Computed values

| formula | space group | system | theory | remark | result | experimental value |
|---|---|---|---|---|---|---|
| pyrite-type SnO2 | - | arsenic atom occupying an oxygen lattice site, site fraction 1/16 | HSE | doubtful | theoretical largest Eg near the Fermi energy 0.965 eV | undoped SnO2 (phase not stated): band gap = 3.6 eV (macroscopic bulk) |
| Ga4Al2AsSb5 | #1 | - | LMBJ | - | theoretical largest Eg near the Fermi energy 1.108 eV; theoretical occupied-unoccupied gap 1.108 eV | - |
| CdTiO3 | #26 | zinc atom occupying a cadmium lattice site (site 1 of 2), site fraction 1/8 | DD-RSH-CAM | - | theoretical largest Eg near the Fermi energy 4.893 eV; theoretical occupied-unoccupied gap 4.893 eV | undoped CdTiO3 (Pnma): band gap = 2.8 eV (powder, diffuse reflectance) |
| chalcopyrite CuAlS2 | - | - | r2SCAN0 | - | theoretical largest Eg near the Fermi energy 4.116 eV; theoretical occupied-unoccupied gap 4.116 eV | band gap = 3.46 eV |